DFT results

At the r2SCAN level, orthorhombic Ce2O2Cl5 [#65] ((010)-plane biaxial strain: -2.25%) shows a density of states within about 0.2 eV of the Fermi level of 0.659 states/eV per atom, an energy relative to the unstrained cell of 12.20 meV/atom and a mean in-plane stress, positive in tension of -3.549 GPa.
At the vdW-DF3-opt1 level, hexagonal SrLa2Zn3Ag3 [#189] shows a density of states within about 0.2 eV of the Fermi level of 0.765 states/eV per atom.
According to BEEF-vdW, hexagonal HgCu5 [#189] has a density of states within about 0.2 eV of the Fermi level of 0.295 states/eV per atom.
At the BLYP level, rhombohedral In4NPSb2 [#160] shows a density of states within about 0.2 eV of the Fermi level of 0.168 states/eV per atom.
According to revTPSS, orthorhombic Pb2MgZnSe4 [#47] (in the unit cell of Pb2CdZnSe4) has a density of states within about 0.2 eV of the Fermi level of 0.152 states/eV per atom.
According to HSE06, orthorhombic Ta3W3Mo2 [#35] has a density of states within about 0.2 eV of the Fermi level of 0.534 states/eV per atom.
At the PBEsol level, TaW2Pb [Ama2] shows a density of states within about 0.2 eV of the Fermi level of 0.481 states/eV per atom.
According to rSCAN, monoclinic NbTe2 [C2/m] has a density of states within about 0.2 eV of the Fermi level of 0.414 states/eV per atom.
At the rSCAN level, tetragonal NbSiSe [#129] ((001)-plane biaxial strain: +1.6%) shows a density of states within about 0.2 eV of the Fermi level of 0.403 states/eV per atom.
According to HSE06, orthorhombic ScLiAlSn [#47] (in the unit cell of ScAgAlSn) has a density of states within about 0.2 eV of the Fermi level of 0.236 states/eV per atom, a mean Fermi velocity of 8.066 10⁵ m/s, a shear modulus (Hill average) of 49.22 GPa, a Young's modulus (Hill average) of 115.3 GPa, a Poisson's ratio (Hill average) of 0.172 and a longitudinal speed of sound in a polycrystal of 5.439 km/s.
At the PBEsol+SOC level, Co2FeSi [Fm-3m] shows a density of states within about 0.2 eV of the Fermi level of 1.126 states/eV per atom, a largest spin moment on one atom of 2.727 μB and a largest orbital moment on one atom, in size of 0.067 μB. Experiment gives it an ordered moment of 2.6 μB (L2_1 full Heusler, for Fe, 300 K, XMCD at L2).
At the WC level, cubic PdAu4Ag [#216] shows a density of states within about 0.2 eV of the Fermi level of 0.339 states/eV per atom.
According to rSCAN, cubic CoN [#216] ((110) in-plane biaxial strain of +2%, no out-of-plane cell relaxation) has a density of states within about 0.2 eV of the Fermi level of 0.752 states/eV per atom and a mean Fermi velocity of 4.802 10⁵ m/s.
At the rev-vdW-DF2 level, L12 LaPd3 shows a density of states within about 0.2 eV of the Fermi level of 0.249 states/eV per atom, a mean Fermi velocity of 7.445 10⁵ m/s, a shear modulus (Hill average) of 48.77 GPa, a Young's modulus (Hill average) of 128.4 GPa, an elastic constant C11 of 171.5 GPa and an elastic constant C12 of 88.92 GPa.
At the HISS level, tetragonal Nb5Se4 [#87] (uniaxial strain ε = +1.5% along [100]) shows a density of states within about 0.2 eV of the Fermi level of 0.372 states/eV per atom.
According to r2SCAN, orthorhombic Ta6V2Pd [#71] (uniaxial strain ε = +1% along [010]) has a density of states within about 0.2 eV of the Fermi level of 0.852 states/eV per atom, an energy relative to the unstrained cell of 1.113 meV/atom and a uniaxial stress, positive in tension of 2.011 GPa.
According to r2SCAN, tetragonal WPd7 [#139] (at a pressure of 3 GPa) has a density of states within about 0.2 eV of the Fermi level of 0.686 states/eV per atom.
According to HSE06, rhombohedral Mg2SnHg2S5 [#160] has a density of states within about 0.2 eV of the Fermi level of 0.113 states/eV per atom.
At the PBEsol level, rhombohedral In3Al2N4Sb [#160] (at a pressure of 3 GPa) shows a density of states within about 0.2 eV of the Fermi level of 0.201 states/eV per atom.
According to PBEsol, tetragonal Ti4CoAu [#123] has a density of states within about 0.2 eV of the Fermi level of 0.644 states/eV per atom, a spin polarisation near the Fermi level of -2.59 % and a largest spin moment on one atom of 0.472 μB.
At the mBEEF level, tetragonal GdMnRuGe2 [#119] ((001)-plane biaxial strain: +3%) shows a density of states within about 0.2 eV of the Fermi level of 0.292 states/eV per atom, a spin polarisation near the Fermi level of -31.41 % and a largest spin moment on one atom of 6.971 μB.
According to HSE12s, monoclinic WPd6Au2 [#12] has a density of states within about 0.2 eV of the Fermi level of 0.537 states/eV per atom.
At the BEEF-vdW level, hexagonal HoSH [#187] (in the unit cell of HoSeH) shows a density of states within about 0.2 eV of the Fermi level of 1.918 states/eV per atom, a mean Fermi velocity of 0.534 10⁵ m/s, a spin polarisation near the Fermi level of -88.61 % and a largest spin moment on one atom of 3.683 μB.
According to r2SCAN+rVV10, rhombohedral HfSTe [#166] (at a pressure of 8 GPa) has a density of states within about 0.2 eV of the Fermi level of 0.233 states/eV per atom.
At the PBEsol level, monoclinic Sc2ZrTaN4 [#10] (uniaxial strain ε = +0.75% along [001]) shows a density of states within about 0.2 eV of the Fermi level of 0.275 states/eV per atom, an energy relative to the unstrained cell of 0.725 meV/atom and a uniaxial stress, positive in tension of 2.945 GPa.
At the HISS level, orthorhombic ScGe2 [#63] ((001)-plane biaxial strain: -1.6%) shows a density of states within about 0.2 eV of the Fermi level of 0.280 states/eV per atom, an energy relative to the unstrained cell of 4.992 meV/atom and a mean in-plane stress, positive in tension of -2.942 GPa.
At the rev-vdW-DF2 level, trigonal La2SbBr2 [#164] shows a density of states within about 0.2 eV of the Fermi level of 0.429 states/eV per atom.
According to HSE06, orthorhombic WRh2Co [#40] has a density of states within about 0.2 eV of the Fermi level of 0.403 states/eV per atom, a spin polarisation near the Fermi level of 30.90 % and a largest spin moment on one atom of 2.022 μB.
At the HSE06 level, hexagonal Hf3Zr3PtSb2 [#189] ((0001)-plane biaxial strain: +1%) shows a density of states within about 0.2 eV of the Fermi level of 0.407 states/eV per atom, an energy relative to the unstrained cell of 3.408 meV/atom and a mean in-plane stress, positive in tension of 2.438 GPa.
At the WC level, TlGa2 [I4/mmm] shows a density of states within about 0.2 eV of the Fermi level of 0.422 states/eV per atom and a mean Fermi velocity of 12.21 10⁵ m/s.
At the HSE12s level, orthorhombic BaIrO2 [#63] ((010) in-plane biaxial strain of +2%, no out-of-plane cell relaxation) shows a density of states within about 0.2 eV of the Fermi level of 0.373 states/eV per atom and a mean in-plane stress, positive in tension of 3.920 GPa.
At the SOGGA11 level, monoclinic V4W5 [#12] shows a density of states within about 0.2 eV of the Fermi level of 0.704 states/eV per atom.